Simulation summary

Compound; Symmetry; Case; Method; Remark; Result; observed
Ba2CaWO6; Fm-3m; -; DFT (PBEsol); without LO-TO splitting; ω_max(Γ) 836 cm-1; highest zone-centre phonon = 838 cm⁻¹ (powder, Raman)
orthorhombic Mg₆ZnO₇; Immm; -; HSE06 hybrid DFT; -; calculated energy band gap 5.3 eV; -
tetragonal Mo₂Cu; I4/mmm; at the lattice parameters of Mo₂Al; HSE06 hybrid DFT; -; "mean density of states in a window of roughly ±0.2 eV centred on E_F 0.720 states/eV per atom; mean Fermi velocity ⟨v_F⟩ 4.434 10⁵ m/s"; -
orthorhombic TiCrMo; Imma; -; PBEsol+SOC; -; calculated energy band gap 0.0 eV; -
NaK2AlF6; Fm-3m; -; PET-MAD-S 1.6+D3(BJ) (machine-learned potential); -; formation energy per atom -3.5 eV per atom; -
hexagonal V₄In₃; P6/mmm; at the lattice parameters of Ti₄In₃; optB88-vdW; -; "mean density of states in a window of roughly ±0.2 eV centred on E_F 1.175 states/eV per atom; DOS spin polarization near E_F 36.44 %"; -
tetragonal TaWMoRh; P4mm; -; DFT (PBEsol); -; "direction-averaged resistivity scaling figure of merit (ρ_0λ) 8.661 10⁻¹⁶ Ω m²; ab-plane ρ × λ 8.130 10⁻¹⁶ Ω m²; c-axis resistivity scaling figure of merit (ρ_0λ) 9.959 10⁻¹⁶ Ω m²; Poisson's ratio (Hill) 0.348; isotropic aggregate V_P 5.122 km s⁻¹; transverse elastic wave velocity in the polycrystal 2.472 km s⁻¹"; -
monoclinic Cu₂HgSnTe₃Se; Cm; -; HSE06 hybrid DFT; -; calculated energy band gap 0.4 eV; -
monoclinic Mg₂CuInSe₄; Cm; -; r²SCAN+rVV10; -; formation energy per atom -1.0 eV per atom; -
NdIr2; Fd-3m; -; DFT (PBEsol); without LO-TO splitting; ω_max(Γ) 222 cm-1; -
tetragonal InVO₄ (indium vanadate); I4₁/a; -; HSE06 hybrid DFT; -; lowest zone-centre optic mode frequency (negative when imaginary) 112.7 cm-1; -
V₂CP MAX phase; P6₃/mmc; -; HISS+SOC; -; volume 11 Å³/atom; -